MACE-MPA-0+D3(BJ) (machine-learned potential) run on Zn6SeTe5 in No. 146 finished: isotropic shear modulus μ (Hill approximation) = 20.27 GPa, Hill Young's modulus E_H = 53.85 GPa, elastic constant C11 = 80.51 GPa, elastic constant C12 = 42.74 GPa, elastic constant C13 = 30.68 GPa, elastic constant C33 = 101.8 GPa
r2SCAN run on ordered Al0.5Ga0.5TaO4 in No. 8 (remark: doubtful) finished: hole effective mass m_h* harmonically averaged over directions = 2.868 m0
vdW-DF2 run on ordered Sc0.4Ga0.4In0.2N in No. 71 finished: volume = 11.9 Å^3/atom
MACE-MPA-0 (machine-learned potential) run on K3ScCl6 in No. 148, +2.4% uniaxial strain parallel to [0001] finished: energy relative to the unstrained structure = 0.959 meV per atom, axial stress under uniaxial loading (tensile positive) = 0.403 GPa
WC run on W2GaC in No. 160, ε_biax = +2.4% in the (0001) plane finished: N(E) within ~0.2 eV of E_F = 0.588 states/eV per atom, average Fermi velocity = 4.932 10⁵ m/s
PBEsol run on CuAl7 in P-1, on the lattice of AgAl7 finished: N(E) within ~0.2 eV of E_F = 0.361 states/eV per atom
r2SCAN run on ZnCd2STe2 in No. 21 finished: calculated bandgap energy = 0.63 eV
r2SCAN run on CuSn in No. 191 finished: unit-cell edge length a = 5.375 Å, lattice constant c = 4.585 Å, mass density = 7.913 g/cm^3, nearest-neighbor distance averaged over all atoms = 2.715 Å
MS1 run on BaVAsO6 in P312 finished: volume = 14.0 Å^3/atom
LDA run on AgSnSb in F-43m finished: volume = 24.7 Å^3/atom
vdW-DF3-opt1 run on ZrRuAl2 in F-43m (remark: doubtful: the gap is so narrow that the bands may be inverted) finished: electron effective mass = 0.26 m0
PBEsol run on TiRu2Al3 in No. 6 finished: lowest zone-center optical phonon frequency (negative if imaginary) = 123.9 cm^-1, electron-phonon coupling parameter = 0.327, electronic mean free path ℓ at 300 K = 6.354 nm
HSE06 run on MoNi4 in No. 87 finished: volume = 11.2 Å^3/atom [lab value: volume 11.66 Å³/atom (diffraction)]
HISS run on NbAu in No. 67 finished: N(E) within ~0.2 eV of E_F = 0.562 states/eV per atom, average Fermi velocity = 5.628 10⁵ m/s
r2SCAN run on ferroelectric orthorhombic zirconium(IV) oxide, ε_biax = +1% in the (010) plane, all other strains zero finished: calculated bandgap energy = 4.37 eV [lab value: unstrained ZrO2 (P21/c): band gap 5.5 eV]
r2SCAN run on Pb2CdS2Se in No. 164, under an applied pressure of 2 GPa finished: unit-cell edge length a = 4.105 Å, lattice constant c = 10.09 Å, mass density = 7.559 g/cm^3, nearest-neighbor distance averaged over all atoms = 2.868 Å, minimum first-shell distance around Cd = 2.766 Å, distance from Cd to its farthest first-shell neighbor = 2.766 Å
OFR2 run on magnesium boronitride in No. 123 finished: volume = 10.6 Å^3/atom [lab value: Mg3BN3 (P63/mmc): volume 12.46 Å³/atom (diffraction)]
LDA run on ordered Mg0.5Zn0.5S in No. 122 finished: total energy with respect to the R3m structure = -10.28 meV per atom
r2SCAN run on luzonite (Cu3AsS4) (remark: without LO-TO splitting) finished: highest phonon wavenumber at q = 0 (without LO–TO splitting) = 331 cm^-1
PBEsol run on 2-manganese tetraphosphide, ε_biax = +2% in the (010) plane, all other strains zero (remark: without LO-TO splitting) finished: highest phonon wavenumber at q = 0 (without LO–TO splitting) = 507 cm^-1
PET-OMat-S (machine-learned potential) run on TaRu3Al2 in Cmmm finished: lowest zone-center optical phonon frequency (negative if imaginary) = 119.9 cm^-1
HSE06 run on FeNi7 in Fm-3m (remark: doubtful: the cell isn't fully relaxed) finished: ΔE_f = -0.16 eV per atom
LDA run on YRhCoP2 in No. 119 (remark: not the ground state) finished: ΔE_f = -1.15 eV per atom
r²SCAN-L run on BaCu2O3 in No. 65 finished: volume = 15.0 Å^3/atom
PET-MAD-S 1.6 (machine-learned potential) run on omega-phase titanium, +1.2% uniaxial strain parallel to [1-100] finished: energy relative to the unstrained structure = 1.102 meV per atom, axial stress under uniaxial loading (tensile positive) = 1.700 GPa
DD-PBE0 run on Rb2SiF2Cl4 in No. 12 finished: calculated bandgap energy = 8.23 eV
HSE06 run on Co2NiGe2 in No. 160, -1.6% uniaxial strain parallel to [11-20] finished: volume = 11.6 Å^3/atom
SCAN run on AuAgSe4 in No. 13 (remark: doubtful: it includes the strain energy of another functional's geometry) finished: ΔE_f = -0.11 eV per atom
LDA run on ordered SrS0.75Se0.25 in No. 221 finished: volume = 26.6 Å^3/atom
EAM (force field) run on TiMo2Pt in No. 131 finished: lowest zone-center optical phonon frequency (negative if imaginary) = 85.20 cm^-1
r2SCAN run on GdSH in No. 194 finished: elastic constant C33 = 173.7 GPa, elastic constant C44 = 68.30 GPa, maximum local spin moment = 6.833 μB, Poisson's ratio (Voigt–Reuss–Hill average) = 0.199, v_L (polycrystal) = 5.271 km s⁻¹, v_t (polycrystal) = 3.232 km s⁻¹
WC run on TaCu2Al3 in P4/mmm, on the lattice of TaCu2Zn3 finished: calculated bandgap energy = 0.00 eV